Simulation summary

DFT-LDA run on ZnSiSb2 in P3m1, (11-20) surface, 8.6 Å film finished: CBM depth below vacuum = 4.54 eV
DFT-LDA run on Hf2ZrS4Se2 in C2/m, sheet, 2 layers finished: CBM depth below vacuum = 5.43 eV
r²SCAN run on gallium phosphide (GaP), (110) face, 17.5 Å thick film finished: CBM depth below vacuum = 4.19 eV; vs observed: electron affinity = 3.74 eV ((110) face, photoemission ionisation energy less the band gap)
HSE03 run on SnBiSbTe4, neutral Bi-on-Sb antisite in a sheet, 28-atom cell (remark: doubtful) finished: CBM depth below vacuum = 4.25 eV